First-principles data

When O4TiZn2 (space group I2_12_12_1, orthorhombic) is calculated with r2SCAN meta-GGA, the atomic volume is 10.8 A^3/atom. In the lab, O4TiZn2 (P4322) shows a volume of 10.81 Å³/atom (diffraction). We ran r2SCAN+rVV10 on SrBiI (space group P4/nmm) and found that its calculated density is 6.68 g/cm3, its E_hull (compound itself excluded from the hull) is -35 meV/atom, its cohesive energy is 3.35 eV per atom and its density of states at the Fermi level is 0.17 per eV per atom. We ran r2SCAN meta-GGA on Ba2LaO6Ta (space group C2/m, monoclinic) and found that its atomic volume is 16.2 A^3/atom. When FSbSeSr (space group C2/m, monoclinic) is calculated with rev-vdW-DF2, the magnetic moment is 0.00 μB per atom. We ran r2SCAN+rVV10 on BaPbSn (space group P-3m1, trigonal) and found that its ΔH_f is -0.68 eV per atom. We ran r2SCAN+D4 on RhTe3 (space group Pnma, orthorhombic) and found that its calculated density is 7.22 g/cm3, its E_hull (compound itself excluded from the hull) is 67 meV/atom and its density of states at the Fermi level is 0.34 per eV per atom. When CuCrO2 (space group R-3m) is calculated with a learned potential, Reuss's bound at 300 K, on a structure that the potential relaxed and DFT didn't, the bulk modulus in the Reuss approximation at room temperature computed with a machine-learned force field is 158.6 GPa. Measurements on CuCrO2 (R-3m) find a bulk modulus of 156 GPa (delafossite, rhombohedral, powder, high-pressure XRD). We ran r2SCAN, harmonic on AgCs3O (space group P6_3/mmc, hexagonal) (element: Ag) and found that its softest optical mode frequency at the Γ point (r2SCAN, negative for an unstable mode) is 23 cm⁻¹, its highest optical phonon frequency at the Gamma point calculated with r2SCAN without LO/TO splitting is 312 cm⁻¹, its min. cell-doubling phonon freq. (r2SCAN, imaginary as negative) is 11 cm⁻¹, its r2SCAN most negative phonon frequency (0 if no imaginary modes) is 0 cm⁻¹, its maximum phonon energy ħω_max (r²SCAN) is 312 cm⁻¹ and its ⟨ω_ph⟩ (r2SCAN) is 84 cm⁻¹. We ran r2SCANh on H3Li2Na (space group Immm, orthorhombic) and found that its theoretical bandgap energy is 3.62 eV. When Ti2Re (space group P-3m1) is calculated with anisotropic Eliashberg theory in PBEsol, the anisotropic Eliashberg T_c is 0.6 K. We ran r2SCAN+rVV10 on Cs3Ge4Pt (space group Pmmn, orthorhombic) and found that its signed spin polarisation of the current (majority +, minority −) is 0.0 %, its root mean square Fermi velocity is 7.63 10⁵ m/s, its smallest unscreened plasma frequency for any polarisation direction is 0.22 eV, its ρλ is 48.8 10⁻¹⁶ Ω m², its (ρλ)_min (best transport axis) is 18.3 10⁻¹⁶ Ω m² and its maximum Drude plasma frequency is 4.71 eV. We ran r2SCAN, with a core hole on AuBi2Pt2Te2 (space group R3m, rhombohedral) (element: Pt) and found that its average Pt 4f7/2 core-electron binding energy (CEBE) in the core-hole approach is 71.89 eV and its largest Pt 4f7/2 core-level shift between any two sites is 0.80 eV. We ran r2SCAN meta-GGA on BrO2Pa (space group Cmcm, orthorhombic) and found that its atomic volume is 22.1 A^3/atom. When Cl4OU (space group I4/m, tetragonal) is calculated with r2SCAN+D4, the atomic volume is 27.1 A^3/atom. We ran r2SCAN meta-GGA on K2S3 (space group Cmc2_1, orthorhombic) and found that its calculated density is 2.13 g/cm3, its E_hull (compound itself excluded from the hull) is -23 meV/atom and its cohesive energy is 3.06 eV per atom. When it is measured, the density is 2.14 g/cm³. We ran PBEsol, fully quasi-harmonic on B2C2Pr (space group I4/mcm, tetragonal) and found that its fully quasi-harmonic average linear thermal expansivity at room temperature using the PBEsol functional is 5.7 ×10⁻⁶ K⁻¹.